{"formula": "B3Ca4LiN6", "sg": "Im-3m", "case": "constrained to the LiSr4B3N6 lattice", "xc": "HLE16", "mean high-frequency relative permittivity": 3.701, "n_∞ (orientational average)": 1.924, "birefringence n_∥ − n_⊥ relative to the optic axis": 0.000}
{"formula": "GePt2SiTi2", "sg": "R3m", "case": "-3% (0001) biaxial strain, out-of-plane dimension fixed", "xc": "DFT (PBEsol)", "remark": "doubtful", "mean high-frequency relative permittivity": 17.95, "n_∞ (orientational average)": 4.236}
{"formula": "Br6CaCsSb", "sg": "P312", "xc": "DFT (LDA)", "mean high-frequency relative permittivity": 3.607, "n_∞ (orientational average)": 1.899, "birefringence n_∥ − n_⊥ relative to the optic axis": -0.121}
{"formula": "As2Te5", "sg": "Fdd2", "xc": "DFT (PBEsol)", "remark": "doubtful", "mean high-frequency relative permittivity": 15.10, "n_∞ (orientational average)": 3.886}
{"formula": "AsBaMg2P3Sr3", "sg": "Cm", "xc": "DFT (PBEsol)", "remark": "doubtful", "mean high-frequency relative permittivity": 8.561, "n_∞ (orientational average)": 2.926}
{"formula": "CdIn2SnO6", "sg": "R3", "xc": "DFT (PBEsol)", "remark": "doubtful", "mean high-frequency relative permittivity": 5.138, "n_∞ (orientational average)": 2.267}
{"formula": "Na2GeBr2Cl2", "sg": "Cmmm", "case": "+2% uniaxial strain along [010]", "xc": "HLE16", "remark": "doubtful", "mean high-frequency relative permittivity": 2.931, "n_∞ (orientational average)": 1.712}
{"formula": "SrAcGaO4", "sg": "I4mm", "case": "on the lattice of SrAcAlO4", "xc": "r2SCAN+D4", "mean high-frequency relative permittivity": 4.078, "n_∞ (orientational average)": 2.019, "birefringence n_∥ − n_⊥ relative to the optic axis": 0.015}
{"formula": "α-PbO2-type O2Sn", "case": "sheared by +3.6% between the [010] and [100] axes", "xc": "DFT (PBEsol)", "remark": "doubtful", "mean high-frequency relative permittivity": 4.845, "n_∞ (orientational average)": 2.201, "observed": "unstrained O2Sn (rutile, P42/mnm): electronic permittivity 4; unstrained O2Sn (tetragonal, P42/mnm): refractive index 1.997 (293 K)"}
{"formula": "S2TeZn3", "sg": "I2_12_12_1", "case": "+2% isotropic strain within the (001) plane", "xc": "DFT (PBEsol)", "remark": "doubtful", "mean high-frequency relative permittivity": 10.11, "n_∞ (orientational average)": 3.180}
{"formula": "tetragonal GeO2", "xc": "r2SCAN+D3(BJ)-ATM", "mean high-frequency relative permittivity": 4.001, "n_∞ (orientational average)": 2.000, "birefringence n_∥ − n_⊥ relative to the optic axis": 0.081, "observed": "electronic permittivity 4.4 (along c), refractive index 2.05 (tetragonal, rutile); GeO2 (hexagonal, P3121): size of the birefringence 0.04"}
{"formula": "Cs2KLa3Se3Te3", "sg": "P1", "xc": "r2SCAN+D3(BJ)-ATM", "mean high-frequency relative permittivity": 5.128, "n_∞ (orientational average)": 2.264}
{"formula": "CdCl6RbY", "sg": "P312", "xc": "DFT (PBEsol)", "mean high-frequency relative permittivity": 2.753, "n_∞ (orientational average)": 1.659, "birefringence n_∥ − n_⊥ relative to the optic axis": -0.110}
{"formula": "GeO8Sn2Zn2", "sg": "C2", "xc": "DFT (PBEsol)", "mean high-frequency relative permittivity": 4.355, "n_∞ (orientational average)": 2.087}
{"formula": "Cs3PS3", "sg": "R3m", "case": "+1.5% [1-100] uniaxial strain", "xc": "r2SCAN+D3(BJ)", "mean high-frequency relative permittivity": 3.659, "n_∞ (orientational average)": 1.913}
{"formula": "LaLuO6Y2", "sg": "Pm", "xc": "DFT (r2SCAN)", "mean high-frequency relative permittivity": 4.242, "n_∞ (orientational average)": 2.060}